DFT results

Compound & Symmetry & System & Method & Remark & Cell volume per atom [Å^3/atom] & lab value \\
\hline
ordered Hf₀.₂₅Zr₀.₇₅Se₂ & Cmmm & - & PBEsol & - & 22.5 & - \\
NaAgNb2O6 & R3 & - & MACE-MPA-0 (machine-learned potential) & - & 12.7 & - \\
Li₂Mg₂CO & R3m & under 3 GPa & MACE-MPA-0+D3(BJ) (machine-learned potential) & - & 10.6 & - \\
MnFe₂Co₈Ni & Cmm2 & - & SevenNet-l3i5 (machine-learned potential) & - & 11.3 & - \\
In5GaSb6 & Pm & +1.2% uniaxial strain along [010] & PBEsol & - & 33.8 & - \\
cubic zinc(II) selenide & - & -2% uniaxial deformation along [111] & MACE-MPA-0 (machine-learned potential) & - & 23.5 & unstrained ZnSe (F-43m): volume = 22.76 Å³/atom (diffraction) \\
zinc-blende cadmium(II) sulfide & F-43m & - & LDA & - & 24.0 & volume = 24.81 Å³/atom (diffraction) \\
hcp aluminium & P6₃/mmc & starting from hexagonal close packing & r2SCAN & - & 15.9 & Al (Fm-3m): volume = 16.60 Å³/atom (diffraction) \\
HfTa₃Si₄ & Pmmm & under 5 GPa & PBEsol & - & 15.3 & - \\
InGaSe2 & R3m & +4.5% uniaxial strain along [1-100] & r2SCAN+rVV10 & - & 27.5 & - \\
GdRh₃B & Pm-3m & -1.2% uniaxial deformation along [001] & MACE-MPA-0 (machine-learned potential) & - & 15.0 & unstrained GdRh3B (Pm-3m): volume = 14.64 Å³/atom (diffraction) \\
PdNi₇Si₄ & P-3m1 & under 5 GPa & PBE & - & 11.2 & - \\
Fe7NiB4 & Amm2 & at 10 GPa & PET-OMat-S (machine-learned potential) & - & 8.6 & - \\
rock-salt TiN & Fm-3m & +1.6% biaxial strain in the (111) plane & PBEsol & - & 9.5 & unstrained TiN (Fm-3m): volume = 9.51 Å³/atom (diffraction) \\
ordered ReS₁.₅Te₀.₅ & P3m1 & - & LDA & - & 18.4 & - \\
In2AlN3 & Immm & - & SevenNet-l3i5+D3(BJ) (machine-learned potential) & - & 11.3 & - \\
Ta2Nb4C3 & C2/m & C2/m order with 39% unlike pairs & PBEsol & - & 13.7 & - \\
MoNbAg₂Al₄ & Pmm2 & (100)-plane biaxial strain: -0.8% & PBEsol & - & 15.8 & - \\
CuIn & P3m1 & - & PET-MAD-S 1.6 (machine-learned potential) & doubtful: it relaxed to a cell whose proportions differ from the given one's by over 8% & 18.3 & - \\
ordered GaTe₀.₅Se₀.₅ & P3m1 & (0001)-plane biaxial strain: -0.8% & LDA & - & 25.7 & - \\
OsRhAl₂ & Fm-3m & - & optB86b-vdW & - & 13.5 & - \\
TiNbN₂ & R-3m & - & MACE-MPA-0 (machine-learned potential) & - & 10.2 & - \\
MnCoSn₂ & Fm-3m & - & PET-OMat-S (machine-learned potential) & not the ground state & 15.5 & - \\
C15b Laves phase MgCu₄Sn & - & - & PBE & - & 14.9 & - \\
CdCoO₂ & R3m & - & MACE-MPA-0 (machine-learned potential) & not the ground state & 14.4 & - \\
BaSr₂Sn₃O₉ & P4/mmm & - & r2SCAN & - & 13.7 & - \\
W₃Ni₂Al₄ & C222 & - & PBE & - & 14.4 & - \\
MgAl₂ & I4/mmm & under 4 GPa & PBE & - & 17.3 & - \\
In3Ga3P4Sb2 & Cm & - & PET-MAD-S 1.6+D3(BJ) (machine-learned potential) & - & 25.2 & - \\
Ni2O2Se & I41md & at 4.5 GPa & PBEsol & doubtful & 11.3 & - \\
Rb2CaHfSe4 & C2/m & +1.2% uniaxial strain along [100] & PBE & - & 30.0 & - \\
27R-carborundum & - & +3% uniaxial deformation along [0001] & MACE-MPA-0 (machine-learned potential) & - & 10.8 & unstrained SiC (27-layer polytype, R3m): volume = 10.34 Å³/atom (diffraction) \\